{"formula": "Cu2InGaS4", "sg": "I-4", "xc": "HSE", "calculated smallest direct gap [eV]": 1.67}
{"formula": "nickel tellurite", "sg": "Pnma", "xc": "r2SCANh", "calculated smallest direct gap [eV]": 3.57, "density [g cm⁻³]": 6.72, "energy above the lowest-energy combination of other phases [meV atom⁻¹]": 49}
{"formula": "RbAgZrS3", "sg": "Cmcm", "xc": "HSE", "calculated smallest direct gap [eV]": 1.63}
{"formula": "CaGe3Se4", "sg": "R3m", "xc": "HSEsol", "calculated smallest direct gap [eV]": 0.96, "calculated energy gap including spin-orbit interaction [eV]": 0.94, "density [g cm⁻³]": 5.05, "energy above the lowest-energy combination of other phases [meV atom⁻¹]": 46}
{"formula": "Tl3TaS4", "sg": "I-43m", "xc": "HSE", "calculated smallest direct gap [eV]": 3.37, "calculated energy gap including spin-orbit interaction [eV]": 2.74, "experiment": "optical gap = 2.6 eV (optical transmittance edge), band gap = 2.7 eV (optical absorption edge)"}
{"formula": "Bi3AlO6", "sg": "Cmc21", "xc": "r2SCANh", "calculated smallest direct gap [eV]": 4.11, "calculated energy gap including spin-orbit interaction [eV]": 3.22, "density [g cm⁻³]": 8.22, "energy above the lowest-energy combination of other phases [meV atom⁻¹]": 95}
{"formula": "BiCuPdS3", "sg": "P212121", "xc": "HSE", "calculated smallest direct gap [eV]": 1.33}
{"formula": "MgZnTeS", "sg": "R3m", "xc": "HSE", "calculated smallest direct gap [eV]": 2.42}